PtPuP (P6_3/mmc); r2SCAN; volume per atom 19.8 Å^3/atom
InMgY (P6_3/mmc); r2SCAN; volume per atom 25.0 Å^3/atom
NbSnSrNaO6 (F-43m); HSEsol; volume per atom 12.5 Å^3/atom
BaTe2O6 (Cmcm); r2SCANh; volume per atom 14.6 Å^3/atom
BaCrTeO6 (C2); r2SCAN; volume per atom 14.8 Å^3/atom
Hf2V3Co (R-3m); r2SCAN+rVV10; volume per atom 15.3 Å^3/atom
CoLi4TeO6 (C2); r2SCAN+U; volume per atom 9.3 Å^3/atom
NdAlO3 (R-3c); r2SCAN; volume per atom 10.6 Å^3/atom; vs measured: volume = 10.69 Å³/atom (diffraction)
Co2Fe (P4/mmm); r2SCAN; volume per atom 11.3 Å^3/atom
Cd2HgTe3 (Cc); B3LYP; volume per atom 37.3 Å^3/atom
Mg2ScGe2 (P-3m1); r2SCAN; volume per atom 21.2 Å^3/atom
CoBa3O5 (P4/ncc); r2SCAN; volume per atom 17.2 Å^3/atom